- Zn5CdSSe5 (Cm), neutral v_Se (site 2 of 5), 36-atom supercell: HSE06 calculated widest gap near the Fermi level 2.128 eV, calculated gap between filled and empty levels 2.128 eV
- ZnCdTe2 (P3m1), neutral Te_Zn, 36-atom supercell: HISS+SOC calculated widest gap near the Fermi level 1.463 eV, calculated gap between filled and empty levels 1.463 eV
- SiO2 (silicon(IV) oxide) (I4_1/amd), N_O (site 1 of 3), x_N = 3.12%: PBEsol calculated widest gap near the Fermi level 4.207 eV, calculated gap between filled and empty levels 0.528 eV; vs experiment: undoped SiO2 (amorphous, fused silica): band gap = 9.0 eV (298 K)
- ZnMgSe2 (Pmn2_1), Al_Zn, x_Al = 25%: HSE06 calculated widest gap near the Fermi level 2.590 eV, calculated gap between filled and empty levels 0.000 eV
- PdPb2Cl6 (P2_1/c), Br_Cl (site 3 of 3), x_Br = 8.33%: TASK (remark: doubtful) calculated widest gap near the Fermi level 2.097 eV
- KRbCs4Sb2 (P-6m2): LMBJ calculated widest gap near the Fermi level 1.393 eV, calculated gap between filled and empty levels 1.393 eV
- AgScBaS2Se (Cmcm), Cd_Ag, site fraction 1/6: HSE06 calculated widest gap near the Fermi level 1.954 eV, calculated gap between filled and empty levels 0.000 eV
- cadmium tin diphosphide chalcopyrite, Re_Cd, site fraction 1/10: HSE06 calculated widest gap near the Fermi level 0.736 eV, calculated gap between filled and empty levels 0.000 eV, largest spin moment on one atom 0.249 μB; vs experiment: undoped CdSnP2 (chalcopyrite, I-42d): band gap = 1.17 eV
- AlFeLa2O6 (R-3), neutral Al_Fe, 40-atom supercell: r²SCAN (remark: not the ground state) calculated widest gap near the Fermi level 1.692 eV, calculated gap between filled and empty levels 1.692 eV
- Sc2S2BrI (Pmm2), Cl_Br, site fraction 1/4: r2SCAN+D3(BJ) calculated widest gap near the Fermi level 2.021 eV, calculated gap between filled and empty levels 2.021 eV
- ZnMgO2 (I-42d), (001) biaxial strain, ε∥ = +0.75%: GW (G0W0 from r2SCAN) calculated widest gap near the Fermi level 4.073 eV, calculated gap between filled and empty levels 4.073 eV; vs experiment: Mg0.5Zn0.5O (alloy): band gap = 4.5 eV (film)
- Zn8S4Se3Te (P3m1), Br_S (site 3 of 4), site fraction 1/12: HSE06 calculated widest gap near the Fermi level 0.801 eV, calculated gap between filled and empty levels 0.000 eV
- Ba2Ag5BiS6 (C2/m): DSH calculated widest gap near the Fermi level 2.521 eV, calculated gap between filled and empty levels 2.521 eV
- delafossite LaCuO2 (R-3m), Te substituting for Cu, 12.5% Te: PBEsol calculated widest gap near the Fermi level 2.160 eV, calculated gap between filled and empty levels 0.000 eV
- thortveitite-type indium digermanate, B_Ge, site fraction 1/6: DD-RSH-CAM calculated widest gap near the Fermi level 4.297 eV, calculated gap between filled and empty levels 4.297 eV, net spin moment of the cell 1 μB, largest spin moment on one atom 0.454 μB; vs experiment: undoped In2Ge2O7 (C2/m): band gap = 4.43 eV
- Sn2CaSrTe4 (P2/m): DD-RSH-CAM calculated widest gap near the Fermi level 1.580 eV, calculated gap between filled and empty levels 1.580 eV
- gamma-InSe (R3m), Pb substituting for Se (site 2 of 2), 1 in 14: HISS calculated widest gap near the Fermi level 0.548 eV, calculated gap between filled and empty levels 0.548 eV; vs experiment: undoped InSe (γ, R3m): band gap = 1.25 eV (single crystal, 298 K, PL peak energy, exfoliated multilayer flake about 20 nm thick, photoluminescence)
- BN (boron nitride) (F-43m), F_N, site fraction 1/16: GFN1-xTB (tight binding) calculated widest gap near the Fermi level 4.756 eV, calculated gap between filled and empty levels 1.603 eV; vs experiment: undoped BN (β, F-43m): band gap = 6.27 eV (indirect)
- ZnCdMg2O4 (Cm), neutral v_O (next to 2 Cd, 1 Mg and 1 Zn), 32-atom supercell: r²SCAN calculated widest gap near the Fermi level 1.459 eV, calculated gap between filled and empty levels 1.459 eV
- CuBC4N4 (copper(I) tetracyanoborate) (P-43m), F_C, site fraction 1/16: HISS (remark: doubtful: this method may have relaxed the cell to another structure than the given one) calculated widest gap near the Fermi level 2.451 eV, calculated gap between filled and empty levels 2.451 eV, largest spin moment on one atom 0.889 μB
- Ni2SiO4 (dinickel orthosilicate) (Fd-3m), Nb_Si, site fraction 1/4: HSE06 calculated widest gap near the Fermi level 3.098 eV, calculated gap between filled and empty levels 0.972 eV, net spin moment of the cell 15 μB, largest spin moment on one atom 1.738 μB
- Zn6Cd2S5Te3 (P3m1), neutral S_Te (site 1 of 3), 48-atom supercell: HSE12s calculated widest gap near the Fermi level 0.578 eV, calculated gap between filled and empty levels 0.578 eV
- ZnBa2NAs (P2_1/m): PBEsol calculated widest gap near the Fermi level 0.586 eV, calculated gap between filled and empty levels 0.586 eV
- low-pressure magnesium boronitride, vanadium at the Mg position (3-fold site), site fraction 1/24: HSE06 calculated widest gap near the Fermi level 1.425 eV, calculated gap between filled and empty levels 0.968 eV, net spin moment of the cell 3 μB, largest spin moment on one atom 2.003 μB
- cubic tin(IV) oxide (Pa-3), Mg_Sn, site fraction 1/16: HSE06 calculated widest gap near the Fermi level 1.789 eV, calculated gap between filled and empty levels 0.336 eV, net spin moment of the cell 2 μB, largest spin moment on one atom 0.248 μB; vs experiment: SnO2 (P42/mnm): band gap = 3.5 eV (n-type electrode)
- Zn3HgSeTe3 (Amm2), neutral v_Zn (next to 1 Se and 3 Te), 32-atom supercell: WC calculated widest gap near the Fermi level 0.258 eV, calculated gap between filled and empty levels 0.000 eV
- AlGa7P6As2 (Cmm2), B_Ga (site 5 of 5), x_B = 7.14%: HSE06 calculated widest gap near the Fermi level 1.868 eV, calculated gap between filled and empty levels 1.868 eV
- paraguanajuatite (dibismuth triselenide), Re_Bi, site fraction 1/14: HSE06 calculated widest gap near the Fermi level 0.204 eV, net spin moment of the cell 2.007 μB, largest spin moment on one atom 1.549 μB; vs experiment: undoped Bi2Se3 (trigonal layered, R-3m): band gap = 0.2 eV (optical measurement)
- Ca4OCl6 (P63mc), N substituting for O, 1 in 4: HSE06 calculated widest gap near the Fermi level 3.179 eV, calculated gap between filled and empty levels 1.987 eV, net spin moment of the cell 1 μB
- Na3MoO3F3 (R3), neutral F vacancy, 30-atom cell: DSH (remark: doubtful) calculated widest gap near the Fermi level 4.158 eV
- MgCd4S2Se3 (Cm), P substituting for S (next to 4 Cd), 1 in 6: r2SCAN+D4 calculated widest gap near the Fermi level 1.327 eV, calculated gap between filled and empty levels 0.000 eV
- Bi2Ge3O9 (P6_3/m), Si_Ge, site fraction 1/6: r2SCANh calculated widest gap near the Fermi level 4.510 eV, calculated gap between filled and empty levels 4.510 eV